Calculated properties

Calculations on hydrogen incorporated on the fluorine sublattice in Cs₂NaAlF₆ (Fm3̄m) (1 out of 24) with PBE0-1/3 yield a computed maximum bandgap in the neighbourhood of the Fermi energy of 8.355 eV and a computed HOMO-LUMO energy gap ΔEHL of 8.355 eV. Calculations on germanium incorporated on the phosphorus sublattice (site 2 of 2) in Ga₅AlP₂As₄ (P3m1) (1 out of 8) with DFT (LDA) yield a computed maximum bandgap in the neighbourhood of the Fermi energy of 0.606 eV and a computed HOMO-LUMO energy gap ΔEHL of 0.000 eV. With M05, we obtain for zirconium incorporated on the tantalum sublattice (site 1 of 2) in Bi₄Ta₂O₁₁ (P1̄) (1 out of 4) a computed maximum bandgap in the neighbourhood of the Fermi energy of 2.796 eV, a computed HOMO-LUMO energy gap ΔEHL of 1.580 eV, a total magnetic moment per cell of 1 μ_B and a maximum local spin moment of 0.206 μ_B. Calculations on Sn₃Ge₄Se₂Te₅ (Cm) with DFT-HSE06 yield a computed maximum bandgap in the neighbourhood of the Fermi energy of 0.226 eV and a computed HOMO-LUMO energy gap ΔEHL of 0.226 eV. With DFT-HSE06, we obtain for Cl substituting for O (4-fold site) in Na4MoN2O2 (P-1) (1 in 8) a computed maximum bandgap in the neighbourhood of the Fermi energy of 1.595 eV, a computed HOMO-LUMO energy gap ΔEHL of 1.595 eV and a total magnetic moment per cell of 1 μ_B. With HISS, we obtain for InGa2PAs2 (Cm) a computed maximum bandgap in the neighbourhood of the Fermi energy of 1.561 eV and a computed HOMO-LUMO energy gap ΔEHL of 1.561 eV. With DFT-HSE06, we obtain for nitrogen incorporated on the oxygen sublattice (site 4 of 6) in CdZn₂O₃ (Pm) (8.33% N doping) a computed maximum bandgap in the neighbourhood of the Fermi energy of 1.244 eV, a computed HOMO-LUMO energy gap ΔEHL of 1.244 eV, a total magnetic moment per cell of 1 μ_B and a maximum local spin moment of 0.640 μ_B. With PBEsol+D3(BJ), we obtain for a neutral selenium vacancy (site 1 of 3) in Mg₃Zn₅S₅Se₃ (P3m1) (64-site supercell) a computed maximum bandgap in the neighbourhood of the Fermi energy of 1.390 eV and a computed HOMO-LUMO energy gap ΔEHL of 1.390 eV. Calculations on lead incorporated on the thallium sublattice (site 1 of 2) in KNaTl₂O₂ (Cm) (1 out of 12) with DFT-r2SCAN yield a computed maximum bandgap in the neighbourhood of the Fermi energy of 1.300 eV and a computed HOMO-LUMO energy gap ΔEHL of 0.000 eV. With HLE17, we obtain for As substituting for S (site 2 of 3) in Cd2STe (P3m1) (1 in 9) a computed maximum bandgap in the neighbourhood of the Fermi energy of 1.158 eV and a computed HOMO-LUMO energy gap ΔEHL of 0.000 eV. With DFT-r2SCAN, we obtain for zinc incorporated on the lithium sublattice in LiSb₃O₈ (P2₁/c) (1 out of 4) a computed maximum bandgap in the neighbourhood of the Fermi energy of 1.652 eV and a computed HOMO-LUMO energy gap ΔEHL of 0.000 eV. With DFT-HSE06, we obtain for Hg₃Zn₂Se₅ (Cm) a computed maximum bandgap in the neighbourhood of the Fermi energy of 0.370 eV and a computed HOMO-LUMO energy gap ΔEHL of 0.370 eV. Calculations on gold incorporated on the tin sublattice in ilmenite cadmium metastannate (1 out of 8) with DFT-HSE06 (remark: doubtful) yield a computed maximum bandgap in the neighbourhood of the Fermi energy of 1.688 eV. Experiment gives undoped CdSnO3 (ilmenite, R-3) a band gap of 3.07 eV. Calculations on sulfur incorporated on the fluorine sublattice (site 3 of 3) in Ge₂SnF₈ (C2/m) (1 out of 24) with DFT-HSE06 (remark: doubtful: a hybrid seldom loses a moment, so this one has probably kept a false state from its start) yield a computed maximum bandgap in the neighbourhood of the Fermi energy of 2.011 eV, a computed HOMO-LUMO energy gap ΔEHL of 0.000 eV, a total magnetic moment per cell of 0.000 μ_B and a maximum local spin moment of 0.000 μ_B. With DFT-HSE06, we obtain for matlockite-type calcium hydride chloride a computed maximum bandgap in the neighbourhood of the Fermi energy of 5.034 eV and a computed HOMO-LUMO energy gap ΔEHL of 5.034 eV. Calculations on LaZnF5 (C2/c) with DFT-HSE06 yield a computed maximum bandgap in the neighbourhood of the Fermi energy of 7.563 eV and a computed HOMO-LUMO energy gap ΔEHL of 7.563 eV. With DFT-HSE06, we obtain for sulfur incorporated on the oxygen sublattice (site 2 of 4) in UI₂O₈ (P2₁/c) (1 out of 32) a computed maximum bandgap in the neighbourhood of the Fermi energy of 3.050 eV and a computed HOMO-LUMO energy gap ΔEHL of 3.050 eV. Calculations on Ga substituting for In (site 1 of 6) in In6AlP6As (R3m) (1 in 18) with HSE12 yield a computed maximum bandgap in the neighbourhood of the Fermi energy of 1.526 eV and a computed HOMO-LUMO energy gap ΔEHL of 1.526 eV. With vdW-DF-C09, we obtain for Sb substituting for S in chalcopyrite AgAlS2 (I-42d) (1 in 16) a computed maximum bandgap in the neighbourhood of the Fermi energy of 1.027 eV and a computed HOMO-LUMO energy gap ΔEHL of 0.157 eV. As measured, undoped AgAlS2 (chalcopyrite, I-42d) has a band gap of 3.13 eV. Calculations on Ga substituting for Zn in LiNbO3-type ZnGeO3 (R3c) (1 in 8) with mBJ yield a computed maximum bandgap in the neighbourhood of the Fermi energy of 2.939 eV and a computed HOMO-LUMO energy gap ΔEHL of 0.000 eV. Calculations on CsLaTe₂ (P6₃/mmc) with DFT-r2SCAN yield a computed maximum bandgap in the neighbourhood of the Fermi energy of 2.046 eV and a computed HOMO-LUMO energy gap ΔEHL of 2.046 eV. Calculations on the neutral boron self-interstitial in PbBAsO₅ (P3₁) (24-site supercell) with DFT-PBEsol yield a computed maximum bandgap in the neighbourhood of the Fermi energy of 1.312 eV and a computed HOMO-LUMO energy gap ΔEHL of 0.375 eV. With B3LYP, we obtain for As substituting for N in Y2CN2O2 (P-3m1) (1 in 18) a computed maximum bandgap in the neighbourhood of the Fermi energy of 4.911 eV and a computed HOMO-LUMO energy gap ΔEHL of 4.911 eV. Calculations on tellurium incorporated on the cadmium sublattice in wurtzite cadmium selenide (1 out of 18) with sX-LDA yield a computed maximum bandgap in the neighbourhood of the Fermi energy of 0.778 eV and a computed HOMO-LUMO energy gap ΔEHL of 0.778 eV. In the lab, undoped CdSe (P63mc) shows a band gap of 1.7 eV (bulk). Calculations on Ga₇AlP₆As₂ (Cmm2) with DFT (LDA) yield a computed maximum bandgap in the neighbourhood of the Fermi energy of 1.305 eV and a computed HOMO-LUMO energy gap ΔEHL of 1.305 eV. Calculations on Li₈TeSe₃O₁₆ (P2) with WC yield a computed maximum bandgap in the neighbourhood of the Fermi energy of 2.467 eV and a computed HOMO-LUMO energy gap ΔEHL of 2.467 eV. With DFT-HSE06, we obtain for a neutral lithium vacancy in LiGeBiTe₃ (P3m1) (24-site supercell) a computed maximum bandgap in the neighbourhood of the Fermi energy of 1.260 eV and a computed HOMO-LUMO energy gap ΔEHL of 0.000 eV. With DFT-HSE06, we obtain for bismuth incorporated on the tellurium sublattice (site 3 of 3) in Pb₂SeTe (Pm) (1 out of 6) a computed maximum bandgap in the neighbourhood of the Fermi energy of 0.522 eV and a computed HOMO-LUMO energy gap ΔEHL of 0.000 eV. Experiment gives undoped PbSe0.5Te0.5 (alloy, Fm-3m) a band gap of 0.3 eV (300 K, optical gap). With DFT-HSE06, we obtain for SnGe₂Si₄ (Imm2) a computed maximum bandgap in the neighbourhood of the Fermi energy of 0.590 eV and a computed HOMO-LUMO energy gap ΔEHL of 0.590 eV. With LAK, we obtain for Si13C (Imm2) a computed maximum bandgap in the neighbourhood of the Fermi energy of 0.360 eV and a computed HOMO-LUMO energy gap ΔEHL of 0.360 eV. With SCAN+rVV10, we obtain for a free-standing 2D crystal of ScGeBiTe₄ a computed maximum bandgap in the neighbourhood of the Fermi energy of 0.908 eV and a computed HOMO-LUMO energy gap ΔEHL of 0.908 eV. Calculations on cadmium incorporated on the silicon sublattice (site 2 of 4) in silica (P1) (1 out of 8) with TPSSh yield a computed maximum bandgap in the neighbourhood of the Fermi energy of 3.622 eV, a computed HOMO-LUMO energy gap ΔEHL of 0.862 eV, a total magnetic moment per cell of 2 μ_B and a maximum local spin moment of 0.630 μ_B. In experiments on undoped SiO2 (amorphous, fused silica), the band gap is 9.0 eV (298 K).